Calculated properties

We ran r2SCAN meta-GGA on RuSn2 (I4/mcm, #140) (-2.4% uniaxial strain parallel to [100]) and found that its cell volume per atom is 19 Å³/atom. Experiment gives unstrained RuSn2 (I4/mcm) a volume of 19.37 Å³/atom (diffraction). When Nb2Mn (I4/mmm, #139) is calculated with DFT (PBEsol), the c13 is 158.0 GPa, the c33 is 311.5 GPa, the c44 is 65.67 GPa, the Voigt-Reuss-Hill Poisson ratio ν_VRH is 0.353, the polycrystalline P-wave velocity is 5.953 km s⁻¹ and the transverse wave speed c_T in a polycrystalline solid is 2.837 km s⁻¹. We ran DFT-LDA on VCoNiSi3 (R3m, #160) (under uniaxial strain of +2.25% in the [1-100] direction, other dimensions fixed) and found that its calculated VBM–CBM gap is 0.0 eV. When Co7Ag (Fmm2) (+1% biaxial strain in the (001) plane) is calculated with DFT (PBEsol), the cell volume per atom is 11 Å³/atom. We ran HSE06 hybrid DFT on ordered Cs0.5K0.5ZnSb0.75P0.25 (Cm, #8) (+0.8% uniaxial strain parallel to [001]) and found that its cell volume per atom is 33 Å³/atom. We ran MACE-MPA-0 (machine-learned potential) on V6RuPd (Pm-3, #200) and found that its polycrystalline P-wave velocity is 6.005 km s⁻¹, its transverse wave speed c_T in a polycrystalline solid is 3.063 km s⁻¹ and its θ_D^el is 429.2 K. We ran BEEF-vdW on ZnV2O4 (I41/amd, #141) ((100) plane strained biaxially by +1%) and found that its electronic DOS in a window of about ±0.4 eV centered on the Fermi energy is 0.598 states/eV per atom and its largest single-site spin moment (m_max) is 1.640 Bohr magnetons. Experimentally, unstrained ZnV2O4 (I41/amd) has an ordered moment of 0.65 μB (for V, 1.8 K, neutron powder diffraction). When C6HI2N3O6 (C2) is calculated with r2SCAN+D3(BJ) (remark: doubtful), the electron effective mass is 3.68 m_e. When LuClAt2 (R3m, #160) is calculated with r2SCAN+D3(BJ) (remark: doubtful), the electron effective mass is 0.54 m_e. We ran DFT-LDA on VCoGe (P4/nmm, #129) (remark: doubtful: it includes the strain energy of another functional's geometry) and found that its energy difference ΔE with respect to the F-43m ordered configuration is 365.4 meV/atom. When TaWCo6 (Pmm2, #25) ((001) plane strained biaxially by -2%) is calculated with PET-OMat-S (machine-learned potential), the cell volume per atom is 12 Å³/atom. We ran HISS on Ta6Pt7 (R-3m, #166) and found that its cell volume per atom is 16 Å³/atom.